In the lab, bulk Nb5 Se4 (I4/m) shows a band gap of 0 eV (a metal, no gap). According to HSE, the (101) surface plane of Nb5 Se4 (space group I4/m) (t_film = 6.4 Å) has a computed band gap E_g of 0.00 eV.
According to SevenNet-0 (machine-learned potential), Cr12CoRu3 (space group Fm-3) has a polycrystalline transverse sound velocity of 2.514 km/s and a Debye temperature from elastic constants of 368.2 K.